Q: What does sX-LDA give for Cs2AuBr7 [I4/mmm]?
A: The theoretical smallest direct gap is 1.720 eV.

Q: What does PBEsol give for AlSiP3 [#62]?
A: The theoretical smallest direct gap is 1.145 eV.

Experimentally, bulk TaNO (P21/c) has a smallest direct gap of 2.67 eV (powder, optical).
Q: What does HSE12 give for the (110) surface of beta-TaNO [P21/c] (10.5 Å film)?
A: The theoretical smallest direct gap is 3.262 eV.

Q: What does HSE06 give for the (001) face of Ca2SiO4 [#15] (8.9 Å film)?
A: The theoretical smallest direct gap is 5.453 eV.

Q: What does HSE06 give for the (100) face of InAl4As3Sb2 [#5] (18.8 Å film)?
A: The theoretical smallest direct gap is 1.192 eV.

Task: estimate the HSE03 result for the (100) face of SrBe2PAs [#107] (7.4 Å film) (remark: doubtful: the cells may differ in a second way, such as a distortion that only some of them made, so their differences needn't come from the stated change).
Answer: theoretical smallest direct gap 1.293 eV

Experimentally, bulk PbSe0.5Te0.5 (alloy, Fm-3m) has a band gap of 0.3 eV (300 K, optical gap).
Task: estimate the WC result for the (110) face of ordered PbSe0.5Te0.5 [#10] (7.7 Å film).
Answer: theoretical smallest direct gap 0.896 eV

Task: estimate the HSEsol+SOC result for the (11-20) face of Zn2In2O5 [#160] (6.9 Å film).
Answer: theoretical smallest direct gap 2.392 eV